{"formula": "M'-lutetium tantalate", "sg": "P2/c, No. 13", "xc": "GGA-PBEsol", "unit-cell edge length a [angstrom]": 5.047, "b-axis length [angstrom]": 5.379, "c [angstrom]": 5.221, "measured": "a = 5.237, b = 5.424, c = 5.058 Å (M'-type fergusonite, P2/a, ceramic, P2/a setting, powder XRD, on the paper's own axes)"}
{"formula": "Pt2VTa", "sg": "C2/m, No. 12", "xc": "rVV10", "mean density of states in a window of roughly ±0.4 eV centred on EF [states/eV per atom]": 0.858}
{"formula": "Sn2K2S5", "sg": "C2/c, No. 15", "case": "Cl dopant on a S site (site 1 of 3), site fraction 1/20", "xc": "r2SCAN meta-GGA", "total magnetization of the cell [Bohr magnetons]": 1, "largest atomic spin magnetic moment [Bohr magnetons]": 0.109}
{"formula": "Na3KH4S4", "sg": "P1, No. 1", "xc": "GGA-PBEsol", "ΔHf [eV/atom]": -0.7}
{"formula": "Zn3Sc2Si", "sg": "Fmmm, No. 69", "xc": "r2SCAN meta-GGA", "unit-cell edge length a [angstrom]": 6.517, "b-axis length [angstrom]": 8.446, "c [angstrom]": 14.61}
{"formula": "TaNbCoSi2", "sg": "Imm2", "xc": "r2SCAN meta-GGA", "crystal density [g/cm³]": 9.280, "average nearest-neighbor distance ⟨dNN⟩ [angstrom]": 2.399, "average distance between Nb and its 15 nearest neighbours [angstrom]": 2.901, "average distance between Ta and its 15 nearest neighbours [angstrom]": 2.901}
{"formula": "Sn3Te2S2", "sg": "P-1", "case": "Bi substituting for Te, 1 in 10", "xc": "r2SCAN+D3(BJ)", "remark": "doubtful: it includes the strain energy of another functional's geometry", "substitutional energy [eV]": 0.7}
{"formula": "Zr5Se4", "sg": "I4/m, No. 87", "xc": "r2SCAN meta-GGA", "ΔHf [eV/atom]": -1.3}
{"formula": "Ni3Pt4W2", "case": "(100)-cut slab, around 8 Å in thickness, indices relative to the ordered structure's axes, outermost Ni exchanged for Cu", "xc": "HSE06 hybrid DFT", "E_vac − EF [eV]": 4.1}
{"formula": "potassium nitrite(0 1 0) surface", "sg": "P2_1/c, No. 14", "case": "4.8 Å thick", "xc": "r2SCAN meta-GGA", "valence band maximum below the vacuum level [eV]": 5.3}
{"formula": "Ti2NbAl3", "sg": "P-3m1", "case": "Ta substituting for Nb, 1 in 6", "xc": "mBEEF", "substitutional energy [eV]": 0.2}
{"formula": "Zn3Zr2Sc", "sg": "P4/mmm, No. 123", "case": "neutral Zn vacancy defect (next to 4 Sc and 4 Zr), 24-atom supercell, elemental reference states", "xc": "HSE06 hybrid DFT", "remark": "doubtful: it includes the strain energy of another functional's geometry", "energy of formation [eV]": 2.1}
{"formula": "Zr3Hf2S7Se3", "sg": "Cm, No. 8", "xc": "GW (G0W0@r2SCAN)", "calculated lowest direct band-gap energy E_dir [eV]": 1.645}
{"formula": "Sn2CdBeAs4", "sg": "I-4, No. 82", "xc": "PET-OMat-S+D3(BJ) (machine-learned potential)", "elastic stiffness coefficient c44 [GPa]": 37.21, "ν_VRH": 0.296, "longitudinal wave velocity of the polycrystalline aggregate [km s⁻¹]": 4.195, "aggregate shear-wave velocity VS [km s⁻¹]": 2.256, "ΘD (elastic) [K]": 256.8}
{"formula": "Ru3Nb2Ta10", "sg": "Cm, No. 8", "xc": "MACE-MPA-0 (machine-learned potential)", "VRH shear modulus G [GPa]": 84.42, "Young's modulus (Voigt–Reuss–Hill average) [GPa]": 228.3, "largest normal-mode wavenumber at the simulation cell's Brillouin-zone center [cm-1]": 216.4, "Nb4Ru–Ta4Ru mixing energy (R-3m endmembers as reference) [meV/atom]": -17.63, "ν_VRH": 0.352, "longitudinal wave velocity of the polycrystalline aggregate [km s⁻¹]": 4.995}
{"formula": "ScKSe2", "sg": "R3m, No. 160", "xc": "HSE06 hybrid DFT", "ΔHf [eV/atom]": -1.8}